First-principles data

compound & symmetry & lab value & method & remark & result \\
\hline
Ag$_{3}$PuF$_{8}$ (silver plutonium fluoride) & C2/m & - & r2SCAN+U & - & net magnetization 0.25 Bohr magnetons per atom \\
UAg$_3$Ca$_2$Se$_6$ & No. 12 & - & r2SCAN+rVV10 & - & b-axis electron effective mass 1.8 m₀; conduction-band effective mass at 18° from the normal to the (001) plane 2.4 m₀; electron mass 18° off the a-axis 9.4 m₀ \\
LaAu$_{2}$AlSi (lanthanum gold aluminum silicide) & P4/nmm & - & DFT-r2SCAN & - & shortest Au–Si bond length 2.47 Å; shortest Au–Al bond length 2.60 Å; shortest La–Si bond length 3.28 Å \\
B$_{2}$LiO$_{6}$Sb & P2$_{1}$/c & - & r2SCAN shifted to the HSE06 gap & - & index of refraction for b-polarized light (589 nm) 1.71; real part of the refractive index at 589 nm with the electric field 13° off the a axis 1.76; index of refraction at 589 nm for light polarized 15° from the c-axis 1.78 \\
Ca$_{3}$Mn$_{4}$Si$_{4}$ (calcium manganese silicide) & I-43m & - & DFT-r2SCAN & - & formation energy per atom -0.39 eV atom⁻¹ \\
Se$_{3}$TeW$_{2}$ & Pm & - & r2SCAN+rVV10 & - & imaginary dielectric function ε$_{2}$ (interband only) at 3 eV 9.4; imaginary dielectric function ε$_{2}$ (interband only) at 5 eV 11 \\
SeTe$_{5}$Y$_{6}$ & C2/m & - & r2SCAN+rVV10 & - & Y 4d PDOS per atom integrated over occupied states 2.3; Te 5s PDOS per atom integrated over occupied states 1.6; barycentre of the filled part of the Te 5s band referenced to the Fermi energy -12.78 eV; Te 5p PDOS per atom integrated over occupied states 4.5; barycentre of the filled part of the Te 5p band referenced to the Fermi energy -4.42 eV; Se 4p PDOS per atom integrated over occupied states 4.4 \\
thortveitite-type Mn$_{2}$O$_{7}$P$_{2}$ & - & - & r2SCAN+U & - & K$_{0}$ 126 GPa \\
intermetallic Ag$_{2}$HfSn & P4/mmm & - & DFT-r2SCAN & - & Ag-4d N(E$_{F}$) per eV per Ag atom 0.056; Hf-5d N(E$_{F}$) per eV per Hf atom 0.92; Sn-5s N(E$_{F}$) per eV per Sn atom 0.007; Sn-5p N(E$_{F}$) per eV per Sn atom 0.17 \\
W2IrB2 & Immm & - & DFT-r2SCAN & - & unscreened Drude plasma frequency ħω_p 4.80 eV; lowest of the three principal unscreened plasma energies 3.83 eV; solar absorptivity of the opaque material 39 %; luminous transmittance T$_{lum}$ for a 10 nm thin film 17 %; width of the energy range where the principal components of Re ε differ in sign 0.00 eV; average interband dielectric loss factor ε″ over the 800–2500 nm band 41 \\
Ni3Pt2Sn4 & P3m1 & - & DFT-r2SCAN & - & K$_{0}$ 140 GPa \\
intermetallic CaMgPt$_{2}$Ga$_{2}$ & P-3m1 & - & DFT-r2SCAN & - & intensity reflection coefficient at 450 nm 44 %; intensity reflection coefficient at 550 nm 67 %; intensity reflection coefficient at 633 nm 60 %; intensity reflection coefficient at 650 nm 60 % \\
intermetallic La$_{2}$Ru$_{2}$GaSn & Cm & - & DFT-r2SCAN & - & unscreened plasma frequency 3.15 eV; RMS Fermi velocity 3.55 ×10⁵ m/s; ρ$_{0λ}$ product 18.8 ×10⁻¹⁶ Ω m²; minimum unscreened plasma frequency 2.63 eV; maximum plasma energy ħω_p 3.69 eV; ρ × λ (best axis) 15.0 ×10⁻¹⁶ Ω m² \\
Y$_{5}$SnSe$_{5}$ (yttrium tin selenide) & C2/m & - & r2SCAN+rVV10 & - & unscreened Drude plasma frequency ħω_p 2.81 eV; lowest of the three principal unscreened plasma energies 2.51 eV; lowest plasmon energy 1.00 eV; width of the transparency window above the plasmon 0.17 eV; solar absorptivity of the opaque material 70 %; luminous transmittance T$_{lum}$ for a 10 nm thin film 60 % \\
BaAg$_{6}$O$_{4}$ (barium silver oxide) & Pnna & - & DFT-r2SCAN & - & shear modulus 12.3 GPa; Young's modulus 34.6 GPa; Poisson's ratio (μ) 0.40; crystallographic density D$_{x}$ 7.30 g cm⁻³; bulk modulus B 58.9 GPa; universal anisotropy factor A$_{U}$ 0.19 \\
B$_{2}$CoO$_{6}$Sn & R-3 & - & GW (G₀W₀@r2SCAN) & - & calculated smallest direct gap 4.51 eV; bandgap calculated with spin–orbit coupling (SOC) 4.28 eV; abs(E$_{VBM}$↑ − E$_{VBM}$↓) 0.88 eV; energy separation between the spin-up and spin-down conduction band minima 0.17 eV; VBM quasiparticle weight Z 0.72; spectral weight of the quasiparticle peak at the CBM 0.83 \\
Pt$_{8}$As (platinum arsenide) & I4/mmm & - & DFT-r2SCAN & - & calculated E$_{g}$ 0.00 eV \\
ZnTe (zinc telluride) & P6$_{3}$mc & ZnTe (F-43m): volume = 28.22 Å³/atom (diffraction) & r2SCAN+rVV10 & - & volume per atom 28.1 A^3/atom \\
C$_{9}$H$_{14}$BrN & P2$_{1}$ & - & r2SCAN+rVV10 & - & electron effective mass along [100] 1.1 m₀; b-axis electron effective mass 2.0 m₀ \\
CdMnSe$_{2}$ (cadmium manganese selenide) & P3m1 & - & r2SCAN+rVV10 & - & Cd 4d PDOS per atom integrated over occupied states 10; occupied Cd 4d band center relative to the valence band maximum -7.95 eV; Mn 3d PDOS per atom integrated over occupied states 5.3; occupied Mn 3d band center relative to the valence band maximum -2.51 eV; Se 4p PDOS per atom integrated over occupied states 5.1; occupied Se 4p band center relative to the valence band maximum -2.30 eV \\
CScSi$_{2}$Y$_{3}$ & Immm & - & DFT-r2SCAN & - & Y-4d N(E$_{F}$) per eV per Y atom 0.095; Sc-3d N(E$_{F}$) per eV per Sc atom 0.067; Si-3p N(E$_{F}$) per eV per Si atom 0.041; C-2p N(E$_{F}$) per eV per C atom 0.026 \\
BBa$_{3}$N$_{3}$ & P4/mmm & - & DFT-r2SCAN & elastically unstable & second-order elastic constant C$_{11}$ 97.9 GPa; second-order elastic constant C$_{12}$ 34.4 GPa; second-order elastic constant C$_{13}$ 40.5 GPa; second-order elastic constant C$_{33}$ 134 GPa; second-order elastic constant C$_{44}$ -3.7 GPa; second-order elastic constant C$_{66}$ 36.4 GPa \\
CeZnGeO & P4/nmm & - & DFT-r2SCAN & - & wavelength of the reflectance dip 470 nm; dip reflectance 21 % \\
Cu$_{3}$Se$_{4}$ (copper selenide) & C2/m & - & DFT-r2SCAN & - & imaginary dielectric function ε$_{2}$ (interband only) at 0.5 eV 71; imaginary dielectric function ε$_{2}$ (interband only) at 0.75 eV 37; imaginary dielectric function ε$_{2}$ (interband only) at 1 eV 24; imaginary dielectric function ε$_{2}$ (interband only) at 1.25 eV 14; imaginary dielectric function ε$_{2}$ (interband only) at 1.5 eV 10; imaginary dielectric function ε$_{2}$ (interband only) at 2 eV 8.8 \\